Simulation summary

Q: What does HSE06 give for Ag2CeYSe4 (C2/m)?
A: The max. atomic spin moment ms is 0.992 μB.

Q: What does PBE give for vanadium tantalum niobium oxide (V₂TaNbO₈) (C222, No. 21) ((001) in-plane biaxial strain of -1.5%) (remark: doubtful)?
A: The mean density of states in a window of roughly ±0.4 eV centred on EF is 0.492 states/eV per atom and the degree of spin polarisation around EF is 89.24 %.

Task: estimate the GFN1-xTB (tight binding) result for gallium indium nitride (Ga₄InN₅) (R3̄m, No. 166) ((0001) in-plane biaxial strain of -0.5%).
Answer: volume per atom 12 Å³/atom

Task: estimate the MACE-MPA-0 (machine-learned potential) result for Zr₇C₃N₄ (C2/m, No. 12).
Answer: lowest Γ-point phonon frequency excluding acoustic modes (imaginary reported as negative) 125.9 cm⁻¹

Task: estimate the PBE+D3(BJ) result for a 2D slab of indium selenide (InSe).
Answer: electron affinity χ 4.3 eV

Q: What does PET-OMat-S (machine-learned potential) give for WVO4 (Cmmm) (+1% uniaxial strain along [010]) (remark: doubtful: it relaxed to a cell whose proportions differ from the given one's by over 8%)?
A: The elastic strain energy is 1.017 meV per atom and the applied uniaxial stress (σ > 0 for tension) is 2.816 GPa.

Q: What does PET-OMat-S (machine-learned potential) give for Ru₄Ge₃Sn (R3, No. 146) (remark: without LO-TO splitting)?
A: The top zone-centre optical mode is 268 cm⁻¹.

Task: estimate the PBEsol result for scandium silver selenide (ScAgSe₂) (R3m, No. 160).
Answer: reciprocal of the direction-averaged inverse hole effective mass 0.298 m₀

Task: estimate the GW (G0W0 from PBE) result for ruthenium iron silicide (RuFe₃Si₄) (R3, No. 146) ((0001) in-plane biaxial strain of +0.5%) (remark: doubtful: the k-points may have missed a band edge, or a crossing of bands).
Answer: computed bandgap 0.2 eV

Experiment gives unstrained LiAlO2 (P41212) a volume of 10.43 Å³/atom (345 K, diffraction).
Q: What does PBE give for LiAlO2 (P41212) (+1.6% biaxial strain in the (001) plane)?
A: The volume per atom is 11 Å³/atom.

Task: estimate the optB88-vdW result for Al₂B₄N₅As (P3m1, No. 156) (remark: doubtful: it includes the strain energy of another functional's geometry).
Answer: E_f -0.9 eV per atom

Task: estimate the PET-OMAD-S (machine-learned potential) result for SnGe₃Se₃Te (Pm, No. 6) (remark: doubtful: it includes the strain energy of another functional's geometry).
Answer: E_f -0.2 eV per atom

Task: estimate the SevenNet-l3i5 (machine-learned potential) result for scandium indium nitride (Sc₂InN₃) (P3̄m1, No. 164).
Answer: polycrystalline shear modulus in the Voigt-Reuss-Hill approximation 98.78 GPa, modulus of elasticity (Hill average) 250.4 GPa, elastic tensor component C11 336.1 GPa, elastic tensor component C12 115.3 GPa, elastic tensor component C13 99.95 GPa and elastic tensor component C33 316.4 GPa

Measurements on unstrained WMoS4 (alloy, P63/mmc) find a band gap of 1.4 eV (photoluminescence at ambient conditions).
Task: estimate the B3LYP result for WMoS4 (P-6m2) (+3.6% shear strain between [1-100] and [0001]).
Answer: computed bandgap 1.8 eV

Q: What does PET-OMat-S (machine-learned potential) give for cadmium copper oxide (CdCu₄O₅) (Cm, No. 8)?
A: The volume per atom is 12 Å³/atom.

Q: What does MACE-MPA-0 (machine-learned potential) give for PtCd2 (Fm-3m)?
A: The bulk modulus B is 77 GPa.

Task: estimate the PBEsol result for Ag3Sb (Pmm2) (+0.5% biaxial strain in the (001) plane).
Answer: maximum first-shell bond length around antimony 3.169 Å and ε⊥ (normal to the (001) plane) -0.621 %

Q: What does PET-OMat-S (machine-learned potential) give for Hg₅S₃Te₂ (R3m, No. 160)?
A: The E_f is -0.1 eV per atom.

Task: estimate the Stillinger-Weber (force field) result for a 2D slab of tungsten telluride (WTe₂).
Answer: average in-plane Young's modulus of the sheet 83.63 N/m

Q: What does PBE give for Ti₂SiGe (P2/m, No. 10)?
A: The volume per atom is 16 Å³/atom.

Task: estimate the rSCAN result for chromium titanium niobium nitride (CrTiNbN₃) (P3̄m1, No. 164).
Answer: mean density of states in a window of roughly ±0.4 eV centred on EF 0.389 states/eV per atom, degree of spin polarisation around EF -3.19 % and max. atomic spin moment ms 2.536 μB

Q: What does r²SCAN give for KLiSnN2 (P-4m2) (-1% biaxial strain in the (100) plane)?
A: The reciprocal of the direction-averaged inverse hole effective mass is 1.790 m₀, the elastic strain energy is 1.607 meV per atom and the mean in-plane stress σ∥ (positive = tensile) is -1.302 GPa.

Q: What does optB88-vdW give for Sn₂GeSeTe₂ (P3̄m1, No. 164)?
A: The bulk modulus B is 43 GPa.

Task: estimate the SevenNet-0 (machine-learned potential) result for TaVN2 (P3m1).
Answer: lowest Γ-point phonon frequency excluding acoustic modes (imaginary reported as negative) 33.98 cm⁻¹

Q: What does GLLB-SC give for a 2D slab of copper aluminum iodide (CuAlI₄) (isotropic in-plane strain of -0.5%)?
A: The reciprocal of the direction-averaged inverse hole effective mass is 0.673 m₀.

Q: What does rev-vdW-DF2 give for GeSi₄C₅ (R3m, No. 160) (pressure: 1 GPa)?
A: The volume change is -1.150 %.

Task: estimate the LDA result for a 2D slab of TiPbPBr (lattice parameters set to ZrPbPBr values).
Answer: mean density of states in a window of roughly ±0.2 eV centred on EF 0.726 states/eV per atom and max. atomic spin moment ms 0.003 μB

Q: What does PBEsol give for the Ti-Au-Cu compound TiAuCu₂ (P4/mmm, No. 123) ((001) in-plane biaxial strain of -3%)?
A: The ε⊥ (normal to the (001) plane) is 4.968 %.

Task: estimate the LDA result for sodium lanthanum tin oxide (NaLaSn₂O₆) (Pmm2, No. 25).
Answer: effective mass of electrons 0.24 m₀

Q: What does PBEsol give for PdPtGeSi (Pm, No. 6) ((001) in-plane biaxial strain of +1%)?
A: The volume per atom is 16 Å³/atom.

Q: What does PBE give for indium gallium aluminum phosphide (InGaAl₂P₄) (R3m, No. 160) ((0001) in-plane biaxial strain of -3%)?
A: The elastic strain energy is 21.87 meV per atom and the mean in-plane stress σ∥ (positive = tensile) is -5.444 GPa.

Q: What does PBE give for cubic perovskite CsCdF₃ (remark: without LO-TO splitting)?
A: The top zone-centre optical mode is 334 cm⁻¹.